DFT results

| Formula | Symmetry | Theory | Remark | Volume [Å3/atom] | experiment |
|---|---|---|---|---|---|
| LaYAg2 | Fm-3m, no. 225 | DFT-PBEsol | - | 25 | - |
| full-Heusler ScCo2Sn | - | DFT-HSE06 | doubtful | 16 | volume 14.81 Å³/atom (diffraction) |
| PtPdAgSb | F-43m, no. 216 | DFT-PBEsol | - | 17 | - |
| CuAu-ordered CuGaTe2 | - | DFT-r2SCAN | - | 27 | - |
| Pt4GaSn | P4/mmm, no. 123 | DFT-PBEsol | - | 18 | - |
| InAgSn8 | C222, no. 21 | DFT-PBEsol | - | 26 | - |
| Rb2InLaS4 | P2/m, no. 10 | DFT-r2SCAN | - | 28 | - |
| In5NP2As2 | R3m, no. 160 | HSEsol | - | 24 | - |
| Ra2ZnTeO6 | Fm-3m | DFT-r2SCAN | - | 14 | - |
| CdZn3Se2Te2 | R3m, no. 160 | DFT-r2SCAN | - | 27 | - |
| ZrS | Cmcm, no. 63 | optB86b-vdW | - | 17 | ZrS (P4/nmm): volume 19.88 Å³/atom (diffraction) |
| YPd2Al | P63/mmc, no. 194 | vdW-DF-cx | - | 18 | - |
| BaInO6I | P312, no. 149 | PET-MAD-S 1.6 (machine-learned potential) | - | 16 | - |
| half-Heusler ZrCoSb | - | DFT-r2SCAN | - | 19 | - |
| Mg3Hg3S4Se2 | P3m1, no. 156 | B3PW91 | - | 26 | - |
| GdAgTe2 | P-421m, no. 113 | DFT-PBEsol | - | 29 | - |